Computed values

Y₂CH₂(112̄0) surface (P3̄m1, No. 164), 3.6 Å thick film by GGA-PBEsol -> ionization potential (IP) 2.63 eV
Be₅CdO₆ (Cm, No. 8) by HSE06@PBE -> computed band gap 4.20 eV
PbSnS3, sheet by SCAN (remark: doubtful) -> ionization potential (IP) 6.75 eV
η2-AlCu (C2/m, No. 12), silver on the copper site (site 3 of 3), site fraction 1/15 by GGA-PBEsol -> length of lattice vector a 12.00 Å, b-axis length 4.080 Å, unit-cell edge length c 6.881 Å, average bond length at the dopant site (11 nearest neighbors) 2.647 Å, relative variation of the volume per atom 1.727 %
ordered Si₀.₅Ge₀.₂₅Sn₀.₂₅ (P3m1, No. 156), antimony on the tin site, site fraction 1/9 by SevenNet-l3i5 (machine-learned potential) -> energy of substitution 0.19 eV
BSb (F-43m) by r²SCAN+D3(BJ) -> G_VRH 92.44 GPa, VRH Young's modulus 215.1 GPa, elastic tensor component C11 200.8 GPa, elastic tensor component C12 59.53 GPa, elastic tensor component C44 110.7 GPa, Hill-averaged Poisson ratio 0.164
BiSb₅Te₉ (Cm, No. 8), freestanding sheet, 1 monolayer by rev-vdW-DF2 -> me* 0.09 mₑ
Mo₂WC₃ (R32, No. 155) by r²SCAN (remark: doubtful: it includes the strain energy of another functional's geometry) -> E_form -0.21 eV per atom
ordered CuSe₀.₅Te₀.₅ (Pmm2, No. 25) by revPBE+D3(BJ) -> computed band gap 0.00 eV
Bi₂In₂As₃Br₃ (Cm, No. 8), freestanding sheet, 3-layer-thick film by PBE+D3(BJ) -> cleavage energy Ecl 0.51 J m-2
PbO, sheet by WC -> ionization potential (IP) 4.55 eV
Ba₂ScTaO₆ (P4/mmm, No. 123), neutral missing oxygen atom (next to 2 Sc), 30 atoms/cell by HSE (remark: doubtful: the moment doesn't fit the electron count, so bands are partly filled on this k-mesh) -> computed largest energy gap near the Fermi level 2.542 eV, computed E_LUMO − E_HOMO 0.000 eV, total spin magnetic moment of the cell 1.5 μB, maximum local spin moment 0.069 μB; vs lab value: undoped Ba2ScTaO6 (Fm-3m): band gap = 4.66 eV (powder, diffuse reflectance)